{"compound": "C₁₂H₉NOS₂", "space_group": "P2₁/c", "measured": "volume = 11.04 Å³/atom (100 K, diffraction)", "method": "DFT-LDA", "average volume per atom [Å3/atom]": 10}